Task: estimate the SCAN+rVV10 result for a thin (0001)-oriented layer of Ca3Mg4Y2 (~10 Å thick, indexed on the ordered crystal's axes, outermost Ca replaced by Na).
Answer: WF 2.79 eV

Q: What does SCAN+rVV10 give for Cd2Hg2STe3 (R3m, rhombohedral)?
A: The calculated band gap E_g is 0.00 eV.

Task: estimate the PET-OMat-S (machine-learned potential) result for Re substituting for Cr in C15 NbCr2 (Fd-3m) (1 in 16).
Answer: energy of substitution -0.19 eV

Task: estimate the GGA-PBEsol result for a Ca4AlSn3(101) slab (I4/mcm, tetragonal) (slab thickness = 13.3 Å).
Answer: surface energy 0.86 J/m2

Q: What does PET-MAD-S 1.6 (machine-learned potential) give for V_Pt^0 in Ca2PtPd3Al4 (P-4m2, tetragonal) (pure-element reservoirs, 40-atom supercell)?
A: The formation energy is 2.35 eV.

Task: estimate the HSE12s result for a SrHSBr(11-20) slab (P6_3mc, hexagonal) (slab thickness = 4.7 Å).
Answer: E_vac − E_VBM 7.18 eV

Task: estimate the GGA-PBEsol result for Mo_Zn in kesterite-type Cu2ZnSnS4 (1 of 4 replaced) (remark: doubtful: a missing or small moment may come from starting with too little spin, or none).
Answer: net spin magnetic moment per cell 0.370 μ_B and maximum spin magnetic moment on a single atom 0.228 μ_B

Q: What does GGA-PBEsol give for LaRh4Sn6 (I-42m, tetragonal)?
A: The mean density of states in a window of roughly ±0.4 eV centred on E_F is 0.465 states/eV per atom.

Task: estimate the LDA result for MgHg2ZnSe4 (I-42m, tetragonal) (remark: doubtful: the gap is so narrow that the bands may be inverted).
Answer: electron effective mass m* 0.03 m₀

Task: estimate the r2SCAN+D3(BJ) result for a sheet of BiTe2 (C2/m) (1 layer).
Answer: average nearest-neighbor distance 2.838 angstrom, vertical distance between the top and bottom atoms 3.714 angstrom, a-axis lattice constant 4.470 angstrom and b lattice parameter 16.60 angstrom

Q: What does r²SCAN give for Ga_Al in ScCu4Al (F-43m, cubic) (1 of 4 replaced)?
A: The energy of substitution is 0.15 eV.

Q: What does N12 give for Bi substituting for Si (6-fold site) in Yb3Cu4Si4 (C2/m) (1 in 12)?
A: The mean density of states in a window of roughly ±0.4 eV centred on E_F is 0.466 states/eV per atom.

Task: estimate the AM05 result for the (100) surface of Co3Pt4Ni (I4/mmm) (9.4 Å film).
Answer: WF 4.87 eV

Q: What does OFR2 give for a LaRhAgGa2(100) slab (P4/nmm, tetragonal) (slab thickness = 8.6 Å) (remark: doubtful: it includes the strain energy of another functional's geometry)?
A: The surface energy is 1.23 J/m2.

Task: estimate the GGA-PBEsol result for V_Na^0 in NaFeAlH6 (P312, trigonal) (pure-element reservoirs, 72-atom supercell).
Answer: formation energy 1.95 eV

Q: What does CAM-B3LYP give for Sb substituting for Zn (next to 4 S) in Zn3S2Se (P31m) (16.7% Sb) (remark: doubtful: the cells may differ in a second way, such as a distortion that only some of them made, so their differences needn't come from the stated change)?
A: The calculated widest band gap in the vicinity of the Fermi level is 1.056 eV.

Q: What does r²SCAN give for Cl_O (2-fold site) in PdHgRh2O6 (Cmmm, orthorhombic) (1 of 18 replaced)?
A: The energy of substitution is 1.42 eV.

Task: estimate the r2SCAN+rVV10 result for N_O (2-fold site) in Ni2V2O7 (C2/m, monoclinic) (1 of 21 replaced).
Answer: net spin magnetic moment per cell 11 μ_B and maximum spin magnetic moment on a single atom 1.653 μ_B

Task: estimate the rVV10 result for Mo2S3Te (P2/m, monoclinic).
Answer: lowest Γ-point phonon frequency excluding acoustic modes (imaginary reported as negative) 23.65 cm-1

Q: What does LDA give for P substituting for N (next to 5 Sc and 1 Ti) in Sc2TiN3 (I4/mmm) (1 in 15)?
A: The mean density of states in a window of roughly ±0.4 eV centred on E_F is 0.241 states/eV per atom.

Task: estimate the rVV10 result for WMo2S3Te3 (Cm, monoclinic).
Answer: lowest Γ-point phonon frequency excluding acoustic modes (imaginary reported as negative) 81.26 cm-1

Task: estimate the GGA-PBEsol result for the (10-10) surface of SrTe (P63/mmc) (11.9 Å film).
Answer: calculated band gap E_g 1.68 eV
As measured, bulk SrTe (Fm-3m) has a smallest direct gap of 3.6 eV (optical spectroscopy).

Task: estimate the PBEsol+DMFT result for Mn_Hf in rock-salt HfN (6.25% Mn doping).
Answer: largest local d moment surviving at long times in the paramagnet 4.552 μ_B and highest instantaneous on-site magnetic moment of the d electrons 4.604 μ_B

Q: What does optB88-vdW give for a MgTi2Pt2(100) slab (P4/mbm, tetragonal) (slab thickness = 11.3 Å)?
A: The WF is 4.23 eV.